Computed values

* CdZnSe2 in P-4m2: rev-vdW-DF2 computed smallest direct gap 0.579 eV [experiment: CdZnSe2 (alloy, F-43m): band gap = 2.1 eV (experimental value quoted from Adachi's 2009 compilation)]